{"compound": "Sr2NbTiO6", "space_group": "P4/mmm", "system": "at 4 GPa", "method": "DFT-PBEsol", "density of states within about 0.2 eV of the Fermi level [states/eV per atom]": 0.183}
{"compound": "PbSn", "space_group": "P4/mmm", "method": "DFT-PBEsol", "remark": "doubtful", "density of states within about 0.2 eV of the Fermi level [states/eV per atom]": 0.589, "mean Fermi velocity [10⁵ m/s]": 12.03}
{"compound": "MoCo", "space_group": "R-3m", "system": "on the lattice of MoRu", "method": "DFT-r2SCAN", "density of states within about 0.2 eV of the Fermi level [states/eV per atom]": 0.887, "mean Fermi velocity [10⁵ m/s]": 4.607, "spin polarisation near the Fermi level [%]": -4.25, "largest spin moment on one atom [μB]": 1.837}
{"compound": "TiCrC2", "space_group": "R-3m", "system": "+1.6% biaxial strain in the (0001) plane, other dimensions held", "method": "DFT-PBE", "density of states within about 0.2 eV of the Fermi level [states/eV per atom]": 0.561, "mean Fermi velocity [10⁵ m/s]": 2.593}
{"compound": "TiCrC", "space_group": "R3m", "method": "DFT-PBEsol", "density of states within about 0.2 eV of the Fermi level [states/eV per atom]": 0.837, "mean Fermi velocity [10⁵ m/s]": 2.362}
{"compound": "β-zirconium", "space_group": "Im-3m", "method": "LDA (VWN)", "density of states within about 0.2 eV of the Fermi level [states/eV per atom]": 1.837, "mean Fermi velocity [10⁵ m/s]": 4.028}
{"compound": "PbCaFe2O6", "space_group": "P4/mmm", "method": "DFT-PBE", "density of states within about 0.2 eV of the Fermi level [states/eV per atom]": 0.227, "spin polarisation near the Fermi level [%]": -26.00, "largest spin moment on one atom [μB]": 2.918}
{"compound": "TiCo", "space_group": "Pm-3m", "method": "DFT-PBEsol", "remark": "not the ground state", "density of states within about 0.2 eV of the Fermi level [states/eV per atom]": 1.066, "mean Fermi velocity [10⁵ m/s]": 3.224, "shear modulus (Hill average) [GPa]": 52.62, "Young's modulus (Hill average) [GPa]": 143.6, "elastic constant C11 [GPa]": 228.0, "elastic constant C12 [GPa]": 150.8, "experiment": "shear modulus 54 GPa, Young's modulus 143 GPa, C11 203 GPa (rectangular parallelepiped resonance), C12 129 GPa (rectangular parallelepiped resonance)"}
{"compound": "alpha-hafnium", "method": "DFT-r2SCAN", "density of states within about 0.2 eV of the Fermi level [states/eV per atom]": 0.664, "mean Fermi velocity [10⁵ m/s]": 4.611}
{"compound": "ZrNbN2", "space_group": "P4/mmm", "method": "DFT-r2SCAN", "density of states within about 0.2 eV of the Fermi level [states/eV per atom]": 0.448, "mean Fermi velocity [10⁵ m/s]": 8.123}
{"compound": "GeScInSe4", "space_group": "I-4m2", "system": "ε_biax = +3% in the (001) plane", "method": "DFT-PBEsol", "density of states within about 0.2 eV of the Fermi level [states/eV per atom]": 0.216, "energy relative to the unstrained cell [meV/atom]": 17.50, "mean in-plane stress, positive in tension [GPa]": 3.768}
{"compound": "Ru", "space_group": "Im-3m", "method": "DFT-PBEsol", "density of states within about 0.2 eV of the Fermi level [states/eV per atom]": 1.879, "mean Fermi velocity [10⁵ m/s]": 3.828, "energy relative to the fcc structure [meV/atom]": 546.8}
{"compound": "Pb3Si3C2", "space_group": "P3m1", "method": "WC", "density of states within about 0.2 eV of the Fermi level [states/eV per atom]": 0.382}
{"compound": "BaTaO3", "space_group": "Pm-3m", "method": "PBE+U", "density of states within about 0.2 eV of the Fermi level [states/eV per atom]": 0.243}
{"compound": "SrMgCuP2", "space_group": "P3m1", "method": "RPBE", "density of states within about 0.2 eV of the Fermi level [states/eV per atom]": 0.507}
{"compound": "Co3Ni3Cd2C2", "space_group": "P4mm", "system": "ε_biax = +1.5% in the (110) plane", "method": "DFT-PBEsol", "density of states within about 0.2 eV of the Fermi level [states/eV per atom]": 0.823, "spin polarisation near the Fermi level [%]": 9.53, "largest spin moment on one atom [μB]": 0.408}
{"compound": "NdRu3Si2", "space_group": "P6/mmm", "method": "DFT-PBEsol", "density of states within about 0.2 eV of the Fermi level [states/eV per atom]": 0.934}
{"compound": "AlB2-type yttrium diboride", "system": "-3% uniaxial deformation along [11-20]", "method": "DFT (LDA)", "density of states within about 0.2 eV of the Fermi level [states/eV per atom]": 0.371, "mean Fermi velocity [10⁵ m/s]": 5.619, "energy relative to the unstrained cell [meV/atom]": 13.24, "uniaxial stress, positive in tension [GPa]": -11.75}
{"compound": "Pb3Si7", "space_group": "I-4m2", "method": "optB88-vdW", "density of states within about 0.2 eV of the Fermi level [states/eV per atom]": 0.330}
{"compound": "B2Al2Sb3As", "space_group": "R3m", "method": "TPSS", "density of states within about 0.2 eV of the Fermi level [states/eV per atom]": 0.082}
{"compound": "IrTe2 (iridium ditelluride)", "space_group": "C2/m", "system": "ε_biax = +2% in the (001) plane", "method": "TPSS", "density of states within about 0.2 eV of the Fermi level [states/eV per atom]": 0.208}
{"compound": "GaAsS2Se2", "space_group": "Pm", "system": "on the lattice of GaVS2Se2", "method": "DFT-PBEsol", "density of states within about 0.2 eV of the Fermi level [states/eV per atom]": 0.485}
{"compound": "GaSnAs2", "space_group": "R-3m", "system": "at 7.5 GPa", "method": "DFT-PBE", "density of states within about 0.2 eV of the Fermi level [states/eV per atom]": 0.375}
{"compound": "ordered RuBr1.5I1.5", "space_group": "Amm2", "method": "PBE+rVV10L", "density of states within about 0.2 eV of the Fermi level [states/eV per atom]": 0.761}
{"compound": "K4Sb3Br3", "space_group": "Cm", "method": "revPBE+D3(BJ)", "density of states within about 0.2 eV of the Fermi level [states/eV per atom]": 0.362}
{"compound": "CuGaO2 (copper gallium oxide)", "space_group": "P3m1", "method": "revPBE", "remark": "doubtful: the average over energy may be far from the value at the Fermi level itself, and can even change the other way", "density of states within about 0.2 eV of the Fermi level [states/eV per atom]": 0.446}
{"compound": "TiMoSe2Te2", "system": "sheet", "method": "DFT-PBEsol", "density of states within about 0.2 eV of the Fermi level [states/eV per atom]": 0.552}
{"compound": "NiCuZn2", "space_group": "Pmmm", "system": "+1.2% biaxial strain in the (010) plane", "method": "vdW-DF-cx", "density of states within about 0.2 eV of the Fermi level [states/eV per atom]": 0.387, "mean Fermi velocity [10⁵ m/s]": 6.863, "energy relative to the unstrained cell [meV/atom]": -0.080, "mean in-plane stress, positive in tension [GPa]": -0.084}
{"compound": "rhombohedral trinickel diselenide", "space_group": "R32", "method": "DFT-PBEsol", "density of states within about 0.2 eV of the Fermi level [states/eV per atom]": 0.406}
{"compound": "Sn2CdTe3", "space_group": "P-3m1", "system": "in the Sn2GeTe3 lattice", "method": "DFT-PBEsol", "remark": "doubtful", "density of states within about 0.2 eV of the Fermi level [states/eV per atom]": 0.117}
{"compound": "L12 Ni3Fe", "system": "ε_biax = +2% in the (001) plane", "method": "LAK", "density of states within about 0.2 eV of the Fermi level [states/eV per atom]": 0.518, "spin polarisation near the Fermi level [%]": -50.87, "largest spin moment on one atom [μB]": 3.342, "energy relative to the unstrained cell [meV/atom]": 6.358, "mean in-plane stress, positive in tension [GPa]": 4.410, "experiment": "unstrained Ni3Fe (Cu3Au type, Pm-3m): ordered moment 2.97 μB (for Fe, ordered, neutron diffraction)"}
{"compound": "NbWS3Se", "space_group": "P3m1", "method": "rev-vdW-DF2", "density of states within about 0.2 eV of the Fermi level [states/eV per atom]": 0.463}